First-principles data

1. tetragonal Ag2GeO4Pd [No. 119]: SevenNet-l3i5 (machine-learned potential) (remark: without LO-TO splitting) top optical phonon 611 cm⁻¹
2. NiAs-type SeTi [No. 194]: DFT-r2SCAN volume 17 Å³ per atom [expt.: volume = 17.06 Å³/atom (diffraction)]
3. Cr4CN3 [Cmmm]: DFT-PBEsol net moment 0.8 μB per atom
4. rhombohedral GaInMgO4 [No. 160]: DFT-PBEsol (remark: doubtful) hole mass (harmonic mean over directions) 2.873 m_e